ordered GaP₀.₅As₀.₅ (space group Pmc2₁, No. 26), ε_[010] = +2.4%, uniaxial
functional: PBE
atomic volume: 22.5 A^3/atom

rock-salt LiH
functional: PBEsol
atomic volume: 7.8 A^3/atom
measured: volume = 8.45 Å³/atom (diffraction)

VMoZn₆ (space group P4/mmm, No. 123), under biaxial strain of +2.4% in the (100) plane
functional: PBEsol
atomic volume: 13.8 A^3/atom

ordered Cd₀.₅Zn₀.₅Se (space group R3m, No. 160), under biaxial strain of +3% in the (0001) plane
functional: PBEsol
atomic volume: 26.2 A^3/atom

MoO3 (space group Cmcm), at 4 GPa
functional: optB88-vdW
atomic volume: 11.9 A^3/atom
measured: MoO3 (Pnma) at ambient pressure: volume = 12.69 Å³/atom (diffraction)

Mn₂AlB₂ MAB phase, FM ordering
functional: PBE
atomic volume: 9.1 A^3/atom
measured: Mn2AlB2 (Cmmm): volume = 9.35 Å³/atom (diffraction)

AuCu3-type YSn3 (space group Pm-3m)
functional: PET-OMat-S (machine-learned potential)
atomic volume: 26.4 A^3/atom

TaSi (space group Cmmm, No. 65)
functional: LDA
atomic volume: 15.2 A^3/atom

LiSbS₂ (space group Pmmm, No. 47), at 2 gigapascals
functional: PET-OMat-S (machine-learned potential)
atomic volume: 22.0 A^3/atom

GeBiSbTe₄ (space group I4̄m2, No. 119)
functional: PBEsol
atomic volume: 31.5 A^3/atom

MgCoF₄ (space group Cmmm, No. 65)
functional: PET-OMat-S (machine-learned potential)
atomic volume: 11.7 A^3/atom

InGaAl₂N₄ (space group I4̄, No. 82), at 7.5 gigapascals
functional: PBE+D3
atomic volume: 11.5 A^3/atom

ordered SnS₀.₅Se₀.₅ (space group Pmn2₁, No. 31), ε_[001] = +0.5%, uniaxial
functional: rev-vdW-DF2
atomic volume: 26.1 A^3/atom

Zn₂HgTe₃ (space group I4̄m2, No. 119)
functional: PET-OMat-S (machine-learned potential)
atomic volume: 31.9 A^3/atom

YCu2PS2 (space group I4/mmm)
functional: PBEsol
atomic volume: 19.9 A^3/atom

K₂TaSbO₆ (space group P4/mmm, No. 123)
functional: PBEsol
atomic volume: 12.6 A^3/atom

K₂TeO₃ (space group P3̄, No. 147), under biaxial strain of -4.5% in the (0001) plane
functional: PET-OMat-S+D3(BJ) (machine-learned potential)
atomic volume: 18.9 A^3/atom
measured: unstrained K2TeO3 (P-3): volume = 20.11 Å³/atom (diffraction)

rock-salt BaS (space group Fm-3m), at 1 GPa
functional: PET-OMat-S (machine-learned potential)
atomic volume: 32.9 A^3/atom
measured: BaS (Fm-3m) at ambient pressure: volume = 32.58 Å³/atom (diffraction)

Ca₄ZnO₅ (space group I4/mmm, No. 139), ε_[001] = -0.8%, uniaxial
functional: PBE
atomic volume: 13.4 A^3/atom

thortveitite-type In2Ge2O7 (space group C2/m), at 6 GPa
functional: r2SCAN
atomic volume: 12.5 A^3/atom
measured: In2Ge2O7 (C2/m) at ambient pressure: volume = 12.73 Å³/atom (300 K, diffraction)

Cu₆S₄SeTe (space group P3m1, No. 156)
functional: PBEsol
atomic volume: 18.3 A^3/atom

Fe3CdSn (space group R3m), +0.75% biaxial strain in the (0001) plane
functional: PBE
atomic volume: 16.3 A^3/atom

Bi₂ScAlO₆ (space group P4/mmm, No. 123)
functional: PBE
atomic volume: 12.2 A^3/atom

SrPbZrTiO₆ (space group Pmm2, No. 25), ε_[001] = -3%, uniaxial
functional: PET-MAD-S 1.6 (machine-learned potential)
atomic volume: 13.3 A^3/atom

SiGe7 (space group Pmm2)
functional: RPBE
atomic volume: 24.2 A^3/atom

SnSi₅ (space group Imm2, No. 44), at 0.5 gigapascals
functional: MACE-MPA-0 (machine-learned potential)
atomic volume: 22.6 A^3/atom

InBNP (space group P3m1, No. 156), under biaxial strain of -2.4% in the (0001) plane
functional: PBE+D3
atomic volume: 13.4 A^3/atom

fcc Pd
functional: SCAN
atomic volume: 14.9 A^3/atom
measured: volume = 14.75 Å³/atom (diffraction)

MgGeN₂ (space group P3m1, No. 156), ε_[0001] = -1.6%, uniaxial
functional: PBE
atomic volume: 12.2 A^3/atom

ordered Hf₀.₅Ti₀.₅Mo (space group P2/m, No. 10), at 1.5 gigapascals
functional: PBE
atomic volume: 17.1 A^3/atom

W₂Nb₂Se₇Te (space group Pm, No. 6)
functional: PBE+D3(BJ)
atomic volume: 20.9 A^3/atom

ordered Hf₀.₂Ti₀.₈N (space group I4/m, No. 87), under biaxial strain of -4.5% in the (100) plane
functional: PET-OMat-S (machine-learned potential)
atomic volume: 9.5 A^3/atom